{"compound": "sodium hexafluoroantimonate", "space_group": "Fm-3m", "method": "DFT (r2SCAN)", "formation energy [eV/atom]": -2.72, "measured": "formation enthalpy -2060 kJ/mol (298 K)"}
{"compound": "ErAgF4", "space_group": "P4/mmm", "method": "hybrid DFT (HSE06)", "remark": "4f levels left out", "calculated band gap [eV]": 4.74}
{"compound": "KHBPO5", "space_group": "Cc", "method": "DFT (r2SCAN)", "net magnetic moment [μB/atom]": 0.00}
{"compound": "V3Sn", "space_group": "Cmcm", "method": "DFT (r2SCAN)", "largest atomic moment [μB]": 1.34, "magnetisation [T]": 0.10, "size of the spin polarisation at Fermi level [%]": 24, "lead of parallel spins over the best other order [meV per magnetic atom]": -41}
{"compound": "K4HgAs2", "space_group": "R-3m", "method": "hybrid DFT (HSE06)", "calculated band gap [eV]": 1.31}
{"compound": "AuCuK2Cl6", "space_group": "P21/c", "method": "hybrid DFT (HSE06)", "calculated least direct gap [eV]": 0.78}
{"compound": "ZnFeGaSe4", "space_group": "I-4", "method": "DFT (r2SCAN)", "formation energy [eV/atom]": -0.59}
{"compound": "rosiaite (lead metaantimonate)", "method": "DFT-PBE", "volume [Å³/atom]": 15.3, "measured": "volume 14.49 Å³/atom (diffraction)"}
{"compound": "SnPbCs2I6", "space_group": "Fm-3m", "method": "hybrid DFT (HSE06)", "calculated least direct gap [eV]": 1.11, "measured": "SnPbCs2I6 (alloy, Pnma): band gap 1.35 eV (film, optical absorption onset)"}
{"compound": "cesium magnesium chloride", "space_group": "P63/mmc", "method": "GW (G₀W₀@r2SCAN)", "calculated band gap [eV]": 8.62, "measured": "band gap 8.5 eV"}
{"compound": "GaBa3SiH5", "space_group": "R3m", "method": "hybrid DFT (HSE06)", "calculated band gap [eV]": 1.25}
{"compound": "LiH5TeO6", "space_group": "P1", "method": "r2SCAN+rVV10", "density [g/cm³]": 3.51, "cohesive energy [eV/atom]": 3.75}
{"compound": "K3TaO2F4", "space_group": "Imm2", "method": "r2SCAN+rVV10", "calculated least direct gap [eV]": 5.05}
{"compound": "SnBiNaS4", "space_group": "P2/c", "method": "DFT (r2SCAN)", "formation energy [eV/atom]": -0.68}
{"compound": "KMn4AsSe3", "space_group": "I-4m2", "method": "DFT (r2SCAN)", "net magnetic moment [μB/atom]": 0.00}
{"compound": "Au2NaCsS2", "space_group": "Cm", "method": "r2SCAN+rVV10", "density [g/cm³]": 5.79, "cohesive energy [eV/atom]": 3.38}
{"compound": "MoFeBr2Cl4", "space_group": "C2/c", "method": "r2SCAN+U+rVV10", "formation energy [eV/atom]": -1.05}
{"compound": "P4N2H4S4", "space_group": "P1", "method": "r2SCAN+D4", "calculated band gap [eV]": 2.51}
{"compound": "TaOsNa2O6", "space_group": "P21/c", "method": "DFT (r2SCAN)", "net magnetic moment [μB/atom]": 0.00}
{"compound": "SrBaK2As2", "space_group": "P-6m2", "method": "r2SCAN+rVV10", "formation energy [eV/atom]": -0.99}
{"compound": "Sn2Ir2Th", "space_group": "P4/nmm", "method": "DFT (r2SCAN)", "formation energy [eV/atom]": -0.62}
{"compound": "VCaH4", "space_group": "P4/mmm", "system": "ISPIN = 1", "method": "DFT (r2SCAN)", "density [g/cm³]": 3.09, "cohesive energy [eV/atom]": 2.99, "states at Fermi level [per eV per atom]": 0.28}
{"compound": "Sr2CrRuO6", "space_group": "R-3", "method": "DFT (r2SCAN)", "calculated band gap [eV]": 0.65}
{"compound": "TaLu2NaO6", "space_group": "P21", "method": "G₀W₀@r2SCAN (with r2SCAN's spin-orbit coupling added)", "calculated least direct gap by G0W0 with spin-orbit coupling [eV]": 6.54, "calculated excess of the least direct gap over the band gap by G0W0 with spin-orbit coupling [eV]": 0.11}